DFT results

## PbCl2, freestanding sheet
DFT (LDA) results
hole effective mass m_h* harmonically averaged over directions: 1.764 m_e
average in-plane Young's modulus Y_2D: 15.37 N/m

## Ni2Pt3CoFe2 in Cmmm, no. 65
EAM (force field) results
remark: without LO-TO splitting
highest phonon wavenumber at q = 0 (without LO–TO splitting): 260 cm⁻¹

## ordered Ti0.75Zr0.25O2 in P-4m2, no. 115
DFT-r2SCAN results
density: 4.919 g cm⁻³
average nearest-neighbor distance ⟨d_NN⟩: 1.940 angstrom
unit cell dimension a: 3.436 angstrom
c lattice constant: 10.38 angstrom
Ti-site bond length averaged over the 4 nearest neighbours: 1.922 angstrom

## W3Ti4MoSi8 in Pm, +1.6% biaxial strain in the (010) plane
SevenNet-l3i5 (machine-learned potential) results
strain energy per atom: 5.248 meV per atom
average in-plane stress (σ_xx + σ_yy)/2 (tensile > 0): 3.416 GPa

## AgCo3W2 in R-3m, no. 166
optB88-vdW results
remark: doubtful: it includes the strain energy of another functional's geometry
formation energy from the elements: 0.45 eV/atom

## CsAsF6 in R-3, no. 148
DFT-PBEsol results
calculated E_g^dir: 5.359 eV

## wurtzite CdS in P63mc, no. 186, -2.4% (0001) biaxial strain
HSE06@PBE results
calculated energy band gap: 1.95 eV
experiment: unstrained CdS (P63mc): band gap 2.42 eV (bulk)

## diamond cubic Si in Fd-3m, no. 227
EDIP (force field) results
cell volume per atom: 20.0 Å^3/atom
experiment: volume 20.02 Å³/atom (diffraction)